DFT results

At the HSE level, η-Sn4Au in #68 (+3% strain applied along the [100] axis) shows a mean atomic volume of 25.7 Å3/atom. Experimentally, unstrained Sn4Au (Aea2) has a volume of 24.84 Å³/atom (diffraction).
According to HSE, IrLa6O12 in #148 (+1.6% strain applied along the [0001] axis) has a mean atomic volume of 16.0 Å3/atom.
According to SCAN, CuMgNaF6 in #149 has a mean atomic volume of 11.9 Å3/atom.
At the r²SCAN level, MgRa2F6 in #139 shows a mean atomic volume of 15.8 Å3/atom.
According to HISS, NiAs-type SnPt (+1.5% biaxial strain parallel to (0001)) has a mean atomic volume of 20.4 Å3/atom. As measured, unstrained SnPt (P63/mmc) has a volume of 19.81 Å³/atom (diffraction).
At the LDA level, RhCr3 in #221 shows a mean atomic volume of 11.7 Å3/atom.
At the GGA-PBEsol level, Pb2SSe in #141 shows a mean atomic volume of 27.1 Å3/atom.
According to r²SCAN, V2Co3 in I4/mmm has a mean atomic volume of 11.4 Å3/atom.
According to TM, AlZr2Mg in #139 has a mean atomic volume of 20.1 Å3/atom.
At the SevenNet-l3i5+D3(BJ) (machine-learned potential) level, ScSr2O3Cl in #129 (+3% strain applied along the [110] axis) shows a mean atomic volume of 17.0 Å3/atom.
At the r²SCAN level, AlInPAs in #156 shows a mean atomic volume of 24.2 Å3/atom.
At the MACE-MPA-0 (machine-learned potential) level, Nb5CN4 in #187 shows a mean atomic volume of 11.1 Å3/atom.